DFT results

Compound & Space group & Case & Theory & Remark & Result & observed \\
\hline
TiSi₃C₄ & P3m1 & - & PBE & - & hole eff. mass (directional harmonic avg.) 0.620 m₀ & - \\
SbI3Cl3F5 & P1 & - & SevenNet-0+D3(BJ) (machine-learned potential) & - & K0 10 GPa & - \\
Ga6NP2As3 & Cm & - & LDA & - & cell volume per atom 19.1 Å3/atom & - \\
Bi₂Sb₄Te₉ & P1 & neutral bismuth vacancy (V_Bi) (site 2 of 2), 30-atom supercell, referenced to the pure elements & PBE+D3(BJ) & - & energy of formation 1.86 eV & - \\
InGaS2 & R3m & sheet, 2 layers & PBE+D3(BJ) & - & hole eff. mass (directional harmonic avg.) 3.587 m₀ & - \\
(112̄0)-oriented PdTeSe surface & P3m1 & 5.9-Å-thick slab & SevenNet-l3i5 (machine-learned potential) & - & specific surface energy 0.36 J/m² & - \\
Sc₃BSn & Pm3̄m & - & PBEsol & - & unit cell dimension a 4.605 Å; D_calc 4.497 g cm⁻³; ⟨dNN⟩ 2.493 Å; average distance d_avg from Sn to the 12 nearest atoms 3.256 Å & a = 4.571 Å (antiperovskite) \\
AgSO₃F & C2/m & - & HSE06@PBE & - & calculated smallest direct gap 4.629 eV & - \\
wurtzite InN & P63mc & C substituting for N, 12.5% C & PBE & - & unit cell dimension a 3.586 Å; cell length c 5.839 Å; average distance from the dopant site to its 4 nearest neighbors 2.195 Å; per-atom volume change ΔV/V0 1.025 % & - \\
Hf₂InC MAX phase & - & neutral carbon self-interstitial (Cᵢ), calculated in a cell of 32 atoms & vdW-DF-cx & - & electronic density of states near the Fermi level (within about 0.4 eV) 0.366 states/eV per atom & - \\
CdI2-type SnSe₂ & - & two-dimensional crystal, 2-layer & r2SCAN+rVV10 & - & calculated smallest direct gap 1.212 eV & bulk SnSe2 (P-3m1): smallest direct gap = 1.62 eV (optical measurement) \\
CuFeCl₄ & C2/m & - & PET-OMat-S (machine-learned potential) & doubtful: it includes the strain energy of another functional's geometry & E_f -0.81 eV atom⁻¹ & - \\
Ga₄TeSeS₂ & - & two-dimensional crystal & r²SCAN & doubtful & electron affinity χ 3.97 eV & - \\
(001)-oriented NaBiSe₂ surface & Fd3̄m & 12.1-Å-thick slab & LDA & doubtful: it includes the strain energy of another functional's geometry & specific surface energy 0.39 J/m² & - \\
MgIn2S4 & I41/amd & Sb substituting for S, 1 in 16 & PBEsol & doubtful & total magnetic moment per cell 0.220 μB; maximum local spin moment 0.049 μB & - \\
full-Heusler TaFe₂Al & Fm3̄m & gold-for-iron substitution (Au_Fe), site fraction 1/16 & PBEsol & doubtful: the moment doesn't fit the electron count, so bands are partly filled on this k-mesh & total magnetic moment per cell 1.668 μB; maximum local spin moment 0.418 μB & - \\